Within PET-OMat-S (machine-learned potential), magnesium germanium nitride (No. 156) (uniaxial [0001] strain of +0.8%) is found to have a volume of 12.4 Å³/atom.

Within PBEsol, NbMo (Cmmm) (remark: without LO-TO splitting) is found to have a highest zone-center phonon of 253 cm-1.

Within GW (G0W0 from PBE), α-sodium aluminum dioxide (uniaxial [1-100] strain of +1%) is found to have a calculated band gap of 7.27 eV.

Within PET-OMat-S (machine-learned potential), cubic CuRh2O4 is found to have a volume of 11.3 Å³/atom. In experiments on CuRh2O4 (I41/amd), the volume is 10.76 Å³/atom (295 K, diffraction).

Within PBEsol, InMnO3 (No. 194) (biaxially strained by -2.4% in the (0001) plane) (remark: not the ground state) is found to have a lattice constant a of 3.285 Å, a lattice constant c of 12.00 Å, a density of 6.447 g/cm³, a mean distance to the nearest neighbour of 1.969 Å, a shortest distance from O to its first shell of neighbours of 1.897 Å and a longest distance from O to its first shell of neighbours of 1.938 Å.

Within PBEsol, TiCo4Al (F-43m) is found to have a density of states within about 0.2 eV of the Fermi level of 1.118 states/eV per atom.

wurtzite gallium mononitride ([0001], [11-20] shear strain component = +3.6%) was studied in RPBE, where its energy relative to the unstrained cell equals 3.986 meV/atom and its shear stress equals 2.980 GPa.

Within PBEsol, Zr4Hf3N7 (No. 12) is found to have a density of 10.21 g/cm³, a mean distance to the nearest neighbour of 2.242 Å, a lattice constant a of 13.95 Å, a lattice constant b of 3.199 Å, a lattice constant c of 7.853 Å and a β of the conventional cell of 112.1 °.

Within SevenNet-l3i5 (machine-learned potential), VCoSi (No. 216) (biaxially strained by -1% in the (001) plane) is found to have a volume of 13.4 Å³/atom. Measurements on unstrained VCoSi (Pnma) find a volume of 12.23 Å³/atom (293 K, diffraction).

Within PBE, Bi4AsO4Br (No. 12) (remark: doubtful: the gap is so narrow that the bands may be crossed or inverted) is found to have a calculated smallest direct gap of 0.279 eV.

Ti3Cu2Al (No. 59) (uniaxial [010] strain of +2.4%) was studied in r2SCAN, where its longest distance from Ti to its first shell of neighbours equals 3.009 Å.

Within WC, ScGaN2 (R-3m) is found to have a calculated smallest direct gap of 1.235 eV.

TiNiGe2 (No. 31) (uniaxial [100] strain of -1.5%) was studied in PBE, where its volume equals 15.0 Å³/atom.

HgZn4S3Se2 (Cm) (-2% biaxial strain in the (0001) plane) was studied in HSE06@PBE, where its calculated smallest direct gap equals 1.020 eV.

Within PBEsol, a sheet of WMoS4 is found to have a work function of 5.67 eV.

Within r2SCAN+rVV10, Sr2FeTeO6 (No. 225) is found to have a largest spin moment on one atom of 3.872 μB.